Simulation summary

crystal	symmetry	experimental value	theory	result
LiGaS<sub>2</sub>	No. 122	LiGaS2 (Pna21): volume 20.01 Å³/atom (diffraction)	r2SCANh	average volume per atom 20.0 A^3/atom
Ag<sub>2</sub>Zn<sub>2</sub>SiO<sub>5</sub>	No. 2	-	PET-MAD, harmonic, on a structure that the potential relaxed and DFT didn't	lowest zone-center optical phonon frequency (MLIP, imaginary shown as negative) -12 cm-1; MLIP highest zone-center phonon frequency without the non-analytical correction 1015 cm-1; lowest cell-doubling zone-boundary phonon frequency (MLIP, imaginary modes shown as negative) -11 cm-1; wavenumber of the largest imaginary mode from a machine-learned force field (written as negative, 0 if absent) -12 cm-1; highest phonon frequency from a machine-learned interatomic potential 1015 cm-1
ZrNbWN5	Cmc21	-	r²SCAN	average volume per atom 13.1 A^3/atom
VCu<sub>2</sub>Zn	No. 139	-	r²SCAN	E<sub>f</sub> -0.06 eV/atom